First-principles data

DFT-PBE run on NbW3 (Fm-3m) finished: bulk modulus = 271 GPa
DFT (LDA) run on TiSn2Se6 (C2/m), sheet, 2 layers finished: density of states within about 0.2 eV of the Fermi level = 0.283 states/eV per atom
r²SCAN+D3(BJ) run on rhombohedral ZnSnSe2 (R3m) (remark: doubtful: it includes the strain energy of another functional's geometry) finished: formation energy = -0.5 eV per atom
GLLB-SC run on monoclinic SnZnHgSe2S2 (C2) finished: hole mass (harmonic mean over directions) = 0.352 m_e
rev-vdW-DF2 run on BiSb3Se2Te4 (Pm), sheet, 1 layer finished: computed smallest direct gap = 0.981 eV
PBE+D4 run on rhombohedral antimony (R-3m), (0001) face, 14.7 Å thick film (remark: doubtful: it includes the strain energy of another functional's geometry) finished: surface energy = 0.4 J/m²
vdW-DF-C09 run on chalcopyrite lithium indium telluride, Li_{i}[0], relative to the pure elements, supercell of 32 atoms (remark: doubtful: it includes the strain energy of another functional's geometry) finished: formation energy = -0.3 eV
DFT (r2SCAN) run on Ti2GeSi3 (C2) finished: density of states within about 0.4 eV of the Fermi level = 0.331 states/eV per atom
DFT (r2SCAN) run on tetragonal Ti3Hf (P4/mmm), Mo_{Hf}, 1 of 8 replaced finished: density of states within about 0.4 eV of the Fermi level = 1.526 states/eV per atom
r²SCAN+rVV10 run on TlPbI3 (Cmcm), (110) surface, 17.5 Å film finished: computed band gap = 2.7 eV; vs measured: bulk TlPbI3 (Cmcm): band gap = 2.25 eV (single crystal)
DFT-PBEsol run on hexagonal Ge3Si3N8 (P-6), C_{N} (next to 3 Ge), 1 of 16 replaced finished: substitution energy = 2.8 eV
HSE06@PBE run on r-boron nitride, 2D form, 2-layer finished: computed smallest direct gap = 5.931 eV; vs measured: BN (hexagonal (layered), P63/mmc): smallest direct gap = 6.42 eV (film, 300 K, photocurrent excitation spectroscopy)
DFT-PBEsol run on trigonal CuNiCo (P3m1), Va_{Co}[0], relative to the pure elements, supercell of 27 atoms finished: formation energy = 1.7 eV
PBE+rVV10L run on hexagonal Zn2CdO3 (P63mc), Va_{Zn}[0] (site 1 of 2), relative to the pure elements, supercell of 48 atoms (remark: doubtful: it includes the strain energy of another functional's geometry) finished: formation energy = 5.3 eV
PET-OMAD-S (machine-learned potential) run on WMo6 (C2/m) finished: bulk modulus = 265 GPa
DFT-PBEsol run on SnSSe, Va_{Sn}[0] in a sheet, supercell of 36 atoms at an in-plane biaxial strain of +2.4% finished: computed widest gap near the Fermi level = 0.527 eV, computed gap between filled and empty levels = 0.000 eV